Calculated properties

When orthorhombic MoW2 (Fmmm) is calculated with DFT (LDA), the N(E) within ~0.2 eV of EF is 0.507 states/eV per atom and the average Fermi velocity is 7.828 10⁵ m/s.

When trigonal GaBP2 (P3m1) ((0001) plane strained biaxially by +2%, remaining dimensions unchanged) is calculated with HSE06@PBE, the calculated Eg^dir is 1.653 eV.

When orthorhombic AlAgSeS (I212121) (ε_biax = -3% in the (001) plane) is calculated with PBEsol+D3, the volume is 22 Å^3/atom.

We ran DFT-PBEsol on Ta2Ge (P-3m1) and found that its N(E) within ~0.2 eV of EF is 0.449 states/eV per atom, its average Fermi velocity is 3.899 10⁵ m/s, its direction-averaged Drude plasma frequency is 4.093 eV, its basal-plane Drude plasma energy ħω_p is 4.096 eV, its bare c-axis plasma frequency ωp,c is 4.089 eV and its directionally averaged resistivity–mean free path product is 17.15 10⁻¹⁶ Ω m².

We ran DFT-PBEsol on L12-ordered Au3Ag and found that its ρ_calc is 17.22 g/cm³, its mean nearest-neighbor separation is 2.877 angstrom, its cell parameter a is 4.069 angstrom and its average distance from the Ag site to its 12 nearest neighbors is 2.877 angstrom.

We ran DFT-PBEsol on monoclinic NiPd2PtSi4 (Pm) (remark: doubtful: it includes the strain energy of another functional's geometry) and found that its ΔHf is -0.6 eV/atom.

When orthorhombic LaSO (Cmce) (+1.5% uniaxial deformation along [100]) is calculated with PBEsol+D3(BJ) (remark: doubtful), the directionally averaged hole effective mass (harmonic mean) is 0.829 m0.

When orthorhombic GaSb3SeTe5 (Imm2) (+2% [010] uniaxial strain, lateral dimensions fixed) is calculated with DFT-PBEsol (remark: doubtful), the N(E) within ~0.2 eV of EF is 0.476 states/eV per atom.

When Al2PAs (Cm) is calculated with DFT-PBEsol, the average distance from the Al site to its 4 nearest neighbors is 2.414 angstrom.

We ran DFT-PBE on tetragonal ZrPbSc2O6 (P4/mmm) (remark: doubtful) and found that its directionally averaged hole effective mass (harmonic mean) is 1.113 m0.

When tetragonal Ta2HfC3 (I4/mmm) is calculated with DFT-PBEsol, the cell parameter a is 3.179 angstrom, the c-axis lattice parameter is 13.44 angstrom, the ρ_calc is 14.09 g/cm³ and the mean nearest-neighbor separation is 2.225 angstrom.

We ran DFT-PBE on hexagonal SiO2 (P6222) (ε_biax = -3% in the (11-20) plane) and found that its mean in-plane stress (negative in compression) is -5.941 GPa.

When tetragonal ordered EuCu2Ge0.5Si1.5 (P4mm) is calculated with PBE+U, the calculated band gap on the k-point mesh, which may exceed the true gap (0 if below 0.1 eV) is 0.00 eV.

We ran optB86b-vdW on pyrite-type PdS2 (Pa-3) and found that its N(E) within ~0.4 eV of EF is 0.562 states/eV per atom.

We ran DFT-PBEsol on orthorhombic PdPtGeSi (Pmc21) and found that its ρ_calc is 10.86 g/cm³, its mean nearest-neighbor separation is 2.437 angstrom, its cell parameter a is 3.598 angstrom, its cell length b is 6.060 angstrom, its c-axis lattice parameter is 5.641 angstrom and its average distance from the Pd site to its 10 nearest neighbors is 2.684 angstrom.

When an atomically thin sheet of ordered Sn0.5Ge0.5Te2 is calculated with MS2, the WF is 5.2 eV.

We ran r2SCAN+D3(BJ) on SiSe2 (Ibam) (-3.6% uniaxial strain along [001]) and found that its volume is 27 Å^3/atom. As measured, unstrained SiSe2 (Ibam) has a volume of 28.28 Å³/atom (diffraction).

When w-BN (P63mc) (+1.5% uniaxial deformation along [11-20]) is calculated with DFT-PBEsol, the volume is 6 Å^3/atom. Experiment gives unstrained BN (F-43m) a volume of 5.91 Å³/atom (diffraction).

We ran DFT (LDA) on monoclinic Ta2O5 (C2/m) (ε_biax = -1.5% in the (001) plane) and found that its calculated band gap is 2.0 eV. As measured, unstrained Ta2O5 (phase not stated) has a band gap of 3.9 eV.

We ran DFT-PBEsol on an atomically thin sheet of SrO and found that its me* is 0.83 m0.

We ran DFT-PBEsol on GaN and found that its ρ_calc is 6.109 g/cm³, its mean nearest-neighbor separation is 1.946 angstrom, its cell parameter a is 3.183 angstrom, its c-axis lattice parameter is 5.186 angstrom and its average distance from the Ga site to its 4 nearest neighbors is 1.948 angstrom. In experiments on it, the density is 6.15 g/cm³ (wurtzite) and a = 3.19, c = 5.189 Å (wurtzite, 298 K).

When trigonal MoTaS2Se2 (P3m1) is calculated with PBE+D3(BJ), the N(E) within ~0.2 eV of EF is 0.433 states/eV per atom.

We ran DFT-r2SCAN on tetragonal SrSi2Ge (P4/mmm) (at p = 0.5 GPa) and found that its cell parameter a is 4.356 angstrom, its c-axis lattice parameter is 4.371 angstrom, its ρ_calc is 4.332 g/cm³, its mean nearest-neighbor separation is 3.080 angstrom and its average distance from the Ge site to its 12 nearest neighbors is 3.084 angstrom.

When TiMo (Cmmm) is calculated with optB88-vdW, the volume is 16 Å^3/atom.

We ran r2SCAN+rVV10 on WMo3S8 (Pmm2) and found that its cell parameter a is 3.175 angstrom, its cell length b is 12.44 angstrom, its c-axis lattice parameter is 5.500 angstrom, its ρ_calc is 5.569 g/cm³ and its mean nearest-neighbor separation is 2.404 angstrom.

When Au7Cu (C2/m) is calculated with EAM (force field), the bulk modulus is 179 GPa.

We ran DFT-PBEsol on body-centered cubic Ta and found that its bulk modulus is 209 GPa. In experiments on Ta (Im-3m), the bulk modulus is 190 GPa (298 K).

When Na4SnS4 (P-421c) (-1% uniaxial strain along [110]) is calculated with PET-OMAD-S (machine-learned potential), the volume is 23 Å^3/atom.

When monoclinic ordered PtGe0.25Si0.75 (Pm) (+1% uniaxial deformation along [010]) is calculated with DFT-PBEsol, the cell parameter a is 5.604 angstrom, the cell length b is 3.659 angstrom, the c-axis lattice parameter is 5.950 angstrom, the ρ_calc is 12.76 g/cm³, the mean nearest-neighbor separation is 2.429 angstrom and the shortest Pt–neighbor distance in the first coordination shell is 2.404 angstrom.

When tetragonal ordered Rb0.5K0.5Cl (P4/mmm) (+0.5% uniaxial deformation along [100]) is calculated with DFT-PBE, the calculated band gap is 4.9 eV.

We ran WC on orthorhombic TiWGe2 (Pmm2) (remark: doubtful: it includes the strain energy of another functional's geometry) and found that its ΔHf is -0.2 eV/atom.

When monoclinic ordered As2S1.5Se1.5 (Cm) ((100) plane strained biaxially by -2.25%, remaining dimensions unchanged) is calculated with PBE+D3(BJ), the strain-induced change in total energy is 9.416 meV atom⁻¹ and the mean in-plane stress (negative in compression) is -2.954 GPa.